First-principles data

crystal, space group, method, result, lab value
ε-InSe, -, DFT-LDA, elastic stiffness coefficient c44 10.17 GPa, -
trigonal Mn₃Co₆In₂Sb, P3̄m1, PET-OMat-S (machine-learned potential), elastic stiffness coefficient c44 65.20 GPa, -
cubic Pt, Fm3̄m, WC, elastic stiffness coefficient c44 73.87 GPa, C44 = 77 GPa (extrapolated to 0 K)
LiLa2ZnIn2, P-6m2, PET-OMat-S (machine-learned potential), elastic stiffness coefficient c44 19.29 GPa; ν (Hill average) 0.325; longitudinal sound speed in the polycrystalline material 3.175 km s⁻¹; shear sound speed (polycrystalline) 1.617 km s⁻¹; Debye temperature (elastic) 180.6 K, -
half-Heusler TaFeSb, -, DFT (PBEsol), elastic stiffness coefficient c44 83.42 GPa; ν (Hill average) 0.284; longitudinal sound speed in the polycrystalline material 5.256 km s⁻¹; shear sound speed (polycrystalline) 2.887 km s⁻¹; Debye temperature (elastic) 372.5 K, -
trigonal LaCd₂Ge₂, P3̄m1, PET-OMat-S (machine-learned potential), elastic stiffness coefficient c44 10.53 GPa; ν (Hill average) 0.353; longitudinal sound speed in the polycrystalline material 3.458 km s⁻¹; shear sound speed (polycrystalline) 1.649 km s⁻¹; Debye temperature (elastic) 187.8 K, -
RuTi, Pm-3m, DFT-LDA, elastic stiffness coefficient c44 93.62 GPa; ν (Hill average) 0.294; longitudinal sound speed in the polycrystalline material 6.731 km s⁻¹; shear sound speed (polycrystalline) 3.633 km s⁻¹; Debye temperature (elastic) 503.1 K, -
trigonal Co₂NiAl₆, P3̄m1, PET-OMat-S (machine-learned potential), elastic stiffness coefficient c44 43.45 GPa, -